Simulation summary

When rhombohedral LiO3Os (R-3c, no. 167) is calculated with r2SCAN, the lattice constant a is 5.091 Å, the lattice constant c is 13.06 Å, the density is 8.334 g/cm³, the mean distance to the nearest neighbour is 1.909 Å, the shortest distance from Li to its first shell of neighbours is 1.901 Å and the longest distance from Li to its first shell of neighbours is 1.901 Å. In experiments on LiO3Os (R-3c), a = 5.064, c = 13.211 Å (300 K, neutron powder diffraction).
We ran PBE on Cs2SnGeI6 (P4/m) (-1% uniaxial strain along [001]) and found that its lattice constant a is 8.621 Å, its lattice constant c is 6.184 Å, its density is 4.403 g/cm³, its mean distance to the nearest neighbour is 3.237 Å, its shortest distance from Ge to its first shell of neighbours is 3.003 Å and its longest distance from Ge to its first shell of neighbours is 3.092 Å.